formula & space group & system & theory & remark & total magnetic moment per atom [μB per atom] & measured \\
\hline
ZnV2O4 & R3m & ferromagnetically ordered & MS1 & - & 0.45 & - \\
Fe7InCN & P42/mmc & - & PBEsol & - & 1.04 & - \\
Co6CuAg & Pmm2 & - & LDA & - & 1.22 & - \\
W2VCr2N5 & R3m & - & PBEsol & doubtful & 0.39 & - \\
Mg2Mn4Se4TeS & Cm & - & TASK & - & 1.67 & - \\
Mg2ScMoO6 & C2/m & - & r2SCAN & - & 0.10 & - \\
URhAl & P-62m & ε = +2.25% along [0001], all other strain components zero & HISS & - & 0.75 & unstrained URhAl (P-62m): saturation moment per atom = 0.35 μB (single crystal, 2 K, SQUID magnetometry) \\
Eu2Zn2SiGe & P-6m2 & - & mBEEF & - & 2.35 & - \\
Fe3N2 & R-3c & 120-degree spin ordering & LDA & - & 0.00 & - \\
Cr2NiZn & P4/mmm & - & r2SCAN & - & 0.00 & - \\
Na2IrF6 & P-31m & (0001) plane strained biaxially by +0.5% & r2SCAN & - & 0.11 & - \\
Co3FeSe4S4 & C2/m & - & HSE06 & - & 0.15 & - \\
VCdBr4 & C2/m & parallel (FM) spin order & HSE06+D3(BJ) & - & 0.50 & - \\
MnFe14Si & Cmmm & - & r2SCAN & - & 2.24 & - \\
Ru6Cu2IrCo6 & Cm & -0.8% [001] uniaxial strain & HISS & not the ground state & 1.47 & - \\
KFeO6Br & P312 & at 5 gigapascals & MS2 & - & 0.22 & - \\